Simulation summary

Task: estimate the EAM (force field) result for CsCl-type CoAl (+1% biaxial strain in the (110) plane, other dimensions held) (remark: without LO-TO splitting).
Answer: top optical phonon 365 cm-1

Q: What does rev-vdW-DF2 give for NiSi (Pmmn, #59) (remark: doubtful: it relaxed to a cell whose proportions differ from the given one's by over 8%; without LO-TO splitting)?
A: The top optical phonon is 405 cm-1.
In experiments on NiSi (Pnma), the highest zone-centre phonon is 398 cm⁻¹ (film, Raman scattering at room temperature).

Q: What does DFT (LDA) give for L12 LaSn3 (Pm-3m) (+2.25% uniaxial strain along [001]) (remark: without LO-TO splitting)?
A: The top optical phonon is 149 cm-1.

Q: What does DFT (PBE) give for zinc-blende InP (F-43m) (-0.5% uniaxial strain along [110]) (remark: without LO-TO splitting)?
A: The top optical phonon is 292 cm-1.
Experiment gives InP (F-43m) a highest zone-centre phonon of 304 cm⁻¹ (at room temperature, by Raman scattering, on a single crystal).

Task: estimate the rigid-ion Morse (force field) result for TiO2 (P42/nmc, #137) (at 2 GPa) (remark: doubtful: it relaxed to a cell whose proportions differ from the given one's by over 8%; without LO-TO splitting).
Answer: top optical phonon 770 cm-1
In experiments on TiO2 (rutile, P42/mnm) at ambient pressure, the highest zone-centre phonon is 826 cm⁻¹ (Raman).

Q: What does PET-OMAD-S (machine-learned potential) give for ordered Zr0.5Ti0.5N (P-6m2, #187) (-0.75% biaxial strain in the (0001) plane) (remark: without LO-TO splitting)?
A: The top optical phonon is 676 cm-1.

Q: What does SevenNet-l3i5 (machine-learned potential) give for Ca2In2O5 (C2/c) (remark: without LO-TO splitting)?
A: The top optical phonon is 724 cm-1.

Task: estimate the MACE-MPA-0 (machine-learned potential) result for Li4CaN2 (I41/amd, #141) (remark: without LO-TO splitting).
Answer: top optical phonon 764 cm-1

Q: What does Stillinger-Weber (force field) give for Hg2SeTe (P3m1) (+1% uniaxial strain along [11-20]) (remark: without LO-TO splitting)?
A: The top optical phonon is 206 cm-1.

Task: estimate the DFT (PBEsol) result for 2H-GaSb (-3% biaxial strain in the (10-10) plane, other dimensions held) (remark: without LO-TO splitting).
Answer: top optical phonon 240 cm-1
Experimentally, unstrained GaSb (zinc blende, F-43m) has a highest zone-centre phonon of 225.6 cm⁻¹ (Raman scattering).

Q: What does MACE-MPA-0 (machine-learned potential) give for Li2CrSe2 (P-4m2) (remark: without LO-TO splitting)?
A: The top optical phonon is 355 cm-1.

Task: estimate the DFT (PBEsol) result for CuAl (Pm-3m, #221) (remark: without LO-TO splitting).
Answer: top optical phonon 254 cm-1